Calculated properties

1. BeZnS2 in Pmc21, (010) surface, 6.3 Å film: DFT (PBEsol) CBM depth below vacuum 2.96 eV
2. Ti2InAl in P4/mmm, (110) surface, 8.1 Å film: DFT (r2SCAN) E_surf 1.56 J m⁻²
3. stannous oxide (SnO) in Pmn2_1: r²SCAN+rVV10 V/N 18.9 Å³/atom [measured: SnO (P4/nmm): volume 17.46 Å³/atom (diffraction)]
4. BaY2O2 in I4/mmm, (101) surface, 7.7 Å film: SevenNet-0 (machine-learned potential) E_surf 0.39 J m⁻²
5. BaPbO3 in Imma, neutral Xe interstitial, 30-atom cell, from the pure elements: DFT (LDA) (remark: doubtful: it includes the strain energy of another functional's geometry) energy of formation 6.32 eV
6. Ca6SbP5 in P31m: DFT (LDA) ΔH_mix relative to CaP (P-62m) and CaSb (P-62m) 38.93 meV/atom
7. Sr2SeBr2 in R-3m, atomically thin sheet, 2 ML: DFT (r2SCAN) CBM depth below vacuum 3.05 eV
8. Sr2PtAl in R3m: DFT (PBEsol) V/N 32.8 Å³/atom
9. SrCaNI in R-3m: MS0 theoretical E_gap 2.57 eV
10. Pb3S2Se in C2/c, (010) surface plane, 19.0 Å thick layer: r²SCAN+rVV10 E_vac − E_VBM 4.54 eV
11. BaSrMg2Si2 in P4mm, P dopant on a Si site (site 2 of 2), site fraction 1/16: MACE-MPA-0 (machine-learned potential) substitutional energy -1.31 eV
12. Sr3Pd7Al2 in R-3m: DFT (LDA) theoretical E_gap 0.00 eV
13. MgCd4HgTe6 in Cm, neutral Te vacancy (site 6 of 6), 36-atom cell: DFT (r2SCAN) average outward displacement of the defect's nearest neighbors -0.205 Å, maximum host-atom displacement 2.183 Å
14. Ti2NbRh3 in P4/mmm: PBEsol+DMFT largest lasting magnetic moment of any d shell in the paramagnetic regime 0.157 μB, instantaneous d-shell moment (maximum over sites) 1.741 μB, quasiparticle mass renormalisation 1.170
15. TaWS3Se, neutral vacancy on the W sublattice in a sheet, 36-atom supercell, referenced to the pure elements: r²SCAN+SOC (remark: doubtful: it includes the strain energy of another functional's geometry) energy of formation 5.17 eV
16. thortveitite-type calcium pyroarsenate: MACE-MPA-0+D3(BJ) (machine-learned potential) V/N 14.6 Å³/atom